Simulation summary

* CLaMgTi2 in P4/mmm: PET-OMat-S (machine-learned potential) (remark: without LO-TO splitting) ω_max(Γ) 469 cm⁻¹
* CdI2-type VI2 in P-3m1, +3% uniaxial strain along [1-100], other dimensions held: rVV10 (remark: without LO-TO splitting) ω_max(Γ) 187 cm⁻¹
* IrV in I4_1/amd, in the TaIr lattice: r²SCAN mean NN distance 2.756 Å, average nearest-neighbor distance at the 12-coordinate V site 2.827 Å
* Ti3Zn in I4/mmm: PET-OMat-S (machine-learned potential) (remark: without LO-TO splitting) ω_max(Γ) 273 cm⁻¹
* InGa4As4Sb in Cm: HSE12 theoretical VBM–CBM gap 0.97 eV
* AgSiY2 in Fm-3m, in the La2AgSi lattice: MS-PBEl theoretical VBM–CBM gap 0.00 eV
* HgPb2Sn2Te5 in Imm2: HISS volume per atom 32.6 A^3/atom
* Cr3Si-type Nb3Sb, at 4 GPa: PBEsol (remark: without LO-TO splitting) ω_max(Γ) 259 cm⁻¹ [measured: Nb3Sb (Pm-3n) at ambient pressure: highest zone-centre phonon = 264.6 cm⁻¹ (single crystal, 33 K, Raman scattering)]